Simulation summary

PET-OMAD-S (machine-learned potential) run on FeSi-type OsSi in P213 finished: bulk modulus B_0 = 199 GPa
PET-OMAD-S (machine-learned potential) run on chalcopyrite InCuSe2 in I-42d finished: bulk modulus B_0 = 60 GPa; vs measured: bulk modulus 72 GPa (X-ray diffraction in a diamond anvil cell)
PBEsol run on tetragonal TiRhRuTa in P4mm finished: bulk modulus B_0 = 244 GPa
PET-OMAD-S (machine-learned potential) run on orthorhombic CdSe in Cmc21 finished: bulk modulus B_0 = 51 GPa; vs measured: CdSe (P63mc): bulk modulus 53.2 GPa (ultrasonics)
PET-OMAD-S (machine-learned potential) run on tetragonal RhPd in P4/mmm finished: bulk modulus B_0 = 246 GPa; vs measured: Rh0.5Pd0.5 (fcc solid solution, Fm-3m): bulk modulus 223 GPa (300 K, synchrotron XRD in diamond anvil cell)
PBEsol run on tetragonal ordered Si0.5Ge0.5O2 in I41md finished: bulk modulus B_0 = 257 GPa
LDA run on galena (PbS) in Fm-3m finished: bulk modulus B_0 = 65 GPa; vs measured: bulk modulus 59.3 GPa (galena, single crystal, 298 K, from single-crystal elastic constants)
PET-OMAD-S (machine-learned potential) run on sinoite (Si2N2O), P = 4 GPa finished: bulk modulus B_0 = 128 GPa
PET-OMAD-S (machine-learned potential) run on rutile IrO2, P = 12 GPa finished: bulk modulus B_0 = 338 GPa
PBEsol run on tetragonal ordered Hf0.5Zr0.5N in P4/mmm finished: bulk modulus B_0 = 281 GPa
PBEsol run on MgZnSe2 in P3m1 finished: bulk modulus B_0 = 55 GPa
PBEsol run on BaGe in Cmcm finished: bulk modulus B_0 = 33 GPa